{"compound": "IrPtGeSi", "space_group": "Pm", "system": "+3.6% biaxial strain in the (001) plane", "method": "DFT (PBE)", "longest center-to-vertex distance in the Si coordination polyhedron [angstrom]": 2.999, "(001) out-of-plane strain [%]": -3.432}
{"compound": "TaVN2", "space_group": "P-6m2", "system": "ordered P-6m2 structure with 33% unlike-atom pairs", "method": "DFT (r2SCAN)", "mean atomic volume [Å^3/atom]": 11.4}
{"compound": "Li2TaSbO6", "space_group": "R3", "method": "DFT (PBE)", "electron effective mass [m0]": 0.68}
{"compound": "γ-CuI", "space_group": "F-43m", "method": "SevenNet-0+D3(BJ) (machine-learned potential)", "mean atomic volume [Å^3/atom]": 26.4, "expt.": "volume = 27.74 Å³/atom (diffraction)"}
{"compound": "CuAlTi2O6", "space_group": "R3", "system": "-2.25% biaxial strain in the (0001) plane", "method": "r2SCAN+D3(BJ)-ATM", "remark": "without LO-TO splitting", "top zone-centre optical mode [cm^-1]": 763}
{"compound": "ordered GeS0.25Se0.625Te0.125", "space_group": "Pm", "system": "+2% axial strain in the [100] direction", "method": "rev-vdW-DF2", "longest center-to-vertex distance in the Te coordination polyhedron [angstrom]": 2.789, "average lateral strain [%]": -0.621}
{"compound": "hcp Co", "space_group": "P63/mmc", "method": "WC", "magnetic moment per atom [Bohr magnetons per atom]": 1.59, "expt.": "saturation moment per atom = 1.72 μB (extrapolated to 0 K)"}
{"compound": "NbMoN2", "space_group": "P6_3/mmc", "system": "ε_biax = -1.5% in the (0001) plane", "method": "DFT (PBE)", "mean atomic volume [Å^3/atom]": 10.2}
{"compound": "Pb2SnTiO6", "space_group": "P4mm", "system": "+2.4% axial strain in the [110] direction", "method": "PET-MAD-S 1.6 (machine-learned potential)", "total energy per atom referenced to zero strain [meV per atom]": 4.128, "uniaxial stress σ (positive in tension) [GPa]": 4.124}
{"compound": "BiSbSeTe2", "system": "sheet, +1% biaxial strain in its plane", "method": "DFT (PBEsol)", "average nearest-neighbour interatomic distance [angstrom]": 2.971, "vertical height h between the lowest and highest atoms [angstrom]": 7.221, "minimum distance from Te to its nearest neighbors [angstrom]": 2.988, "longest center-to-vertex distance in the Te coordination polyhedron [angstrom]": 3.226}
{"compound": "Zr2NbAl9", "space_group": "C2/m", "method": "DFT (PBEsol)", "remark": "doubtful: it includes the strain energy of another functional's geometry", "formation enthalpy [eV/atom]": -0.46}
{"compound": "MnFePtNi5", "space_group": "Immm", "system": "-1% axial strain in the [001] direction", "method": "DFT (PBEsol)", "unit-cell parameter a [angstrom]": 5.083, "unit-cell parameter b [angstrom]": 5.083, "c-axis length [angstrom]": 7.068, "mass density [g/cc]": 10.90, "average nearest-neighbour interatomic distance [angstrom]": 2.520, "minimum distance from Ni to its nearest neighbors [angstrom]": 2.520}
{"compound": "IrNi7Si8", "space_group": "Cm", "method": "PET-OMat-S (machine-learned potential)", "minimum optical phonon frequency ω_min at the Γ point (imaginary modes negative) [cm^-1]": 56.49}
{"compound": "tetragonal BaTiO3", "system": "+0.5% axial strain in the [100] direction", "method": "optB86b-vdW", "calculated band gap [eV]": 1.82, "expt.": "unstrained BaTiO3 (tetragonal, P4mm): band gap = 3.3 eV"}
{"compound": "ordered InGa0.5Al0.5O3", "space_group": "Cm", "method": "DFT (r2SCAN)", "unit-cell parameter a [angstrom]": 12.31, "unit-cell parameter b [angstrom]": 3.196, "c-axis length [angstrom]": 5.948, "mass density [g/cc]": 6.033, "average nearest-neighbour interatomic distance [angstrom]": 1.913, "angle β between the conventional lattice vectors a and c [degrees]": 96.65}
{"compound": "InGaAsBi", "space_group": "Pmm2", "method": "DFT (LDA)", "remark": "without LO-TO splitting", "top zone-centre optical mode [cm^-1]": 217}